First-principles data

HfMo3N4 [P-3m1], -1.5% biaxial strain in the (0001) plane
functional: r2SCAN meta-GGA
DOS within ~0.2 eV of EF: 0.344 states/eV per atom
E(ε) − E(0): 8.841 meV atom⁻¹
average in-plane stress (σxx + σyy)/2 (tensile > 0): -9.358 GPa

FeN [Fm-3m]
functional: MACE-MPA-0 (machine-learned potential)
remark: not the ground state
G_VRH: 52.81 GPa
VRH-averaged elastic modulus E: 131.6 GPa
elastic constant C11: 150.4 GPa
elastic constant C12: 54.36 GPa
elastic constant C44: 56.28 GPa
ν_VRH: 0.246

SnTiBa₂O₆ [Fm3̄m, no. 225]
functional: PET-OMAD-S (machine-learned potential)
average volume per atom: 13 Å3/atom

In₄Zn₃Mg₃N₈ [C2, no. 5]
functional: mBJ
electron effective mass m*: 0.15 m_e

sylvanite AgAuTe₄, +1.5% strain along [010], no Poisson relaxation
functional: rSCAN
calculated VBM–CBM gap: 0.0 eV
experimental value: unstrained AgAuTe4 (P2/c): band gap = 0 eV (metallic, no gap)

CdSnSeTe [R3m, no. 160]
functional: r²SCAN+rVV10+SOC
DOS within ~0.2 eV of EF: 0.084 states/eV per atom

low quartz (SiO₂), (0001) biaxial strain, ε = +1.6%
functional: PET-OMat-S+D3(BJ) (machine-learned potential)
average volume per atom: 13 Å3/atom
experimental value: unstrained SiO2 (P3221): volume = 13.03 Å³/atom (diffraction)

HfTiCN [R3m, no. 160], under uniaxial strain of +3% in the [0001] direction
functional: DFT (PBEsol)
average volume per atom: 11 Å3/atom